trigonal RaCd₂Sb₂ (space group P3̄m1, #164) by HSE06 → volume 34.0 Å³/atom
cubic MgPtTe (space group F4̄3m, #216) by PBEsol → volume 21.1 Å³/atom
rhombohedral CdAlSbS (space group R3m, #160) by PBEsol → volume 26.8 Å³/atom
monoclinic Ge₂TeSe₆ (space group C2/m, #12) by r2SCAN+rVV10 → volume 24.5 Å³/atom
BaAgSi (space group P63/mmc) by BLYP → volume 30.5 Å³/atom
ZrTe2S6 (space group C2/m), -2% biaxial strain in the (001) plane by PET-OMat-S+D3(BJ) (machine-learned potential) → volume 23.0 Å³/atom
cubic ordered Zn₀.₂₅Hg₀.₇₅Se (space group P4̄3m, #215) by PET-MAD-S 1.6+D3(BJ) (machine-learned potential) → volume 27.3 Å³/atom
trigonal NiCu₃Mg₂ (space group P3̄m1, #164) by OFR2 → volume 13.5 Å³/atom
tetragonal LISe (LiInSe₂) (space group P4̄m2, #115) by r2SCAN50 → volume 25.3 Å³/atom
rhombohedral Cs₃Cu₃As₂ (space group R3̄m, #166) by PET-OMat-S (machine-learned potential) → volume 31.2 Å³/atom
rhombohedral ZrTeHCl (space group R3m, #160) by HSE06+D3 → volume 20.1 Å³/atom
orthorhombic Ru₂PtNi (space group Cmmm, #65), under biaxial strain of +0.8% in the (100) plane by HSE06 → volume 13.3 Å³/atom
MgCd5Se2Te4 (space group P3m1) by r2SCAN → volume 32.8 Å³/atom
monoclinic ordered Sc₀.₅Ga₀.₂₅Al₀.₂₅N (space group C2/m, #12) by r2SCAN+rVV10 → volume 10.1 Å³/atom
orthorhombic germanium oxide (GeO₂) (space group Pna2₁, #33), under uniaxial strain of +0.5% in the [100] direction by HSE06 → volume 16.2 Å³/atom; vs experimental value: unstrained GeO2 (P42/mnm): volume = 9.22 Å³/atom (diffraction)
trigonal Bi₂STeCl₂ (space group P3m1, #156) by rVV10 → volume 31.0 Å³/atom